Computed values

Within DFT (PBEsol), tetragonal Fe$_6$MnPt (space group #123) is found to have a density of 10.44 g/cm³, a mean distance to the nearest neighbour of 2.449 Å, a lattice constant a of 4.032 Å, a lattice constant c of 5.727 Å and a mean distance from the Mn site to its 8 nearest neighbours of 2.424 Å.

Within AM05, orthorhombic MgTi$_2$O$_5$ (space group #59) is found to have an energy relative to the Cmcm structure of 130.4 meV/atom.

Within r2SCAN+D3(BJ)-ATM, hexagonal WS$_2$ (space group #194) (+1.2% biaxial strain in the (0001) plane) is found to have a volume of 19 Å³/atom. In experiments on unstrained WS2 (P63/mmc), the volume is 17.68 Å³/atom (diffraction).

Ga (space group Cmce) (+2.4% biaxial strain in the (100) plane) was studied in DFT (PBEsol) (remark: without LO-TO splitting), where its top optical phonon equals 235 cm-1. Measurements on unstrained Ga (Cmce) find a highest zone-centre phonon of 246 cm⁻¹ (Raman scattering).